Simulation summary

B20 NiSi in P213 by PW91 => density of states N(E) averaged over approximately E$_F$ ± 0.2 eV 0.331 states/eV per atom
rhombohedral Sb in #166, biaxial ε$_∥$ = -1%, (0001) plane by LDA => volume 29 Å³/atom [lab value: unstrained Sb (R-3m): volume = 30.20 Å³/atom (diffraction)]
half-Heusler TaFeSb, biaxial ε$_∥$ = +0.5%, (001) plane by PBEsol (remark: doubtful) => CBM effective mass 0.33 m₀
Hg$_2$TeO$_3$ in #28, pressure: 1.5 GPa by r2SCAN+D3(BJ) => lattice constant a 11.15 Å, b-axis lattice constant 5.784 Å, cell length c 3.407 Å, calculated density 8.719 g/cc, average nearest-neighbour interatomic distance 2.005 Å, minimum distance from O to its nearest neighbors 1.875 Å [lab value: Hg2TeO3 (Pma2): a = 10.576, b = 5.958, c = 3.749 Å (diffraction, on the paper's own axes); Hg2TeO3 (magnolite, Pma2) at ambient pressure: density = 8.108 g/cm³ (calculated from X-ray cell)]
ordered Cd$_{0.5}$Zn$_{0.5}$O in #8 by PBE => calculated density 5.977 g/cc, average nearest-neighbour interatomic distance 2.057 Å, lattice constant a 12.59 Å, b-axis lattice constant 3.452 Å, cell length c 6.066 Å, β (conventional cell) 117.9 °
epsilon-TiH2 in I4/mmm by RPBE (remark: doubtful: it includes the strain energy of another functional's geometry) => ΔE vs. fluorite phase -1.91 meV atom⁻¹
Cs$_2$Ni$_3$TiF$_{12}$ in #166 by PBE+U => enthalpy of formation -2.9 eV per atom
ordered Ge$_{0.1}$Si$_{0.9}$ in #160, biaxial ε$_∥$ = +1.5%, (0001) plane by r2SCAN+rVV10 => theoretical E$_g$ 0.6 eV
Pt$_2$ZnCoO$_4$ in #10, biaxial ε$_∥$ = -1%, (100) plane by PBEsol => volume 11 Å³/atom
RbScRu$_2$O$_6$ in #121 by PBE => density of states N(E) averaged over approximately E$_F$ ± 0.2 eV 0.589 states/eV per atom
InGa$_3$B$_2$Sb$_6$ in #156 by PET-OMAD-S (machine-learned potential) => volume 26 Å³/atom
WSiC$_2$ in #186, biaxial ε$_∥$ = -3%, (0001) plane by r2SCAN => density of states N(E) averaged over approximately E$_F$ ± 0.2 eV 0.423 states/eV per atom
Ta$_2$WMoSe$_8$ in #156, biaxial ε$_∥$ = -3%, (0001) plane by PBE+D3(BJ) => (0001) out-of-plane strain 0.939 %
Ta$_2$TiC$_3$ in #164 by PBE => lattice constant a 3.141 Å, cell length c 7.662 Å, calculated density 11.31 g/cc, average nearest-neighbour interatomic distance 2.212 Å
ordered AlP$_{0.5}$As$_{0.5}$ in #160, biaxial ε$_∥$ = -1%, (0001) plane by GW (G0W0 from PBE) => theoretical min. direct gap 2.927 eV
Mn$_2$AlAs$_3$ in #187, pressure: 9 GPa by r2SCAN => density of states N(E) averaged over approximately E$_F$ ± 0.2 eV 0.738 states/eV per atom, spin polarisation near the Fermi level -38.81 %, highest spin magnetic moment among all atomic sites 2.553 Bohr magnetons
Hf2ZrBC2 in P3m1 by PET-OMAD-S (machine-learned potential) (remark: without LO-TO splitting) => top zone-centre optical mode 630 cm⁻¹
LiInO2 in R-3m by r2SCAN => enthalpy of formation -1.9 eV per atom
ordered CrI$_{0.5}$Br$_{2.5}$, 2D form, +2% in-plane biaxial strain by PBE => magnetic moment per atom 0.8 μ_B/atom
InGaNSb in #160 by PBE (remark: doubtful) => Fermi velocity averaged over the Fermi surface 4.346 10⁵ m/s
Pb$_2$GaSbO$_6$ in #123, biaxial ε$_∥$ = -2%, (100) plane by PBE0@PBE => theoretical min. direct gap 2.450 eV
Cd3Zn2S3Se2 in R3m, -4.5% uniaxial strain along [1-100] by PBEsol => CBM effective mass 0.10 m₀
ordered Ge$_{0.8}$Si$_{0.2}$ in #74, biaxial ε$_∥$ = -3%, (001) plane by PBEsol => mean in-plane stress (negative in compression) -4.579 GPa
ordered In$_{1.5}$Ga$_{0.5}$O$_3$ in #146, biaxially strained by +2.4% in the (0001) plane, cell otherwise fixed by HSEsol => theoretical min. direct gap 2.320 eV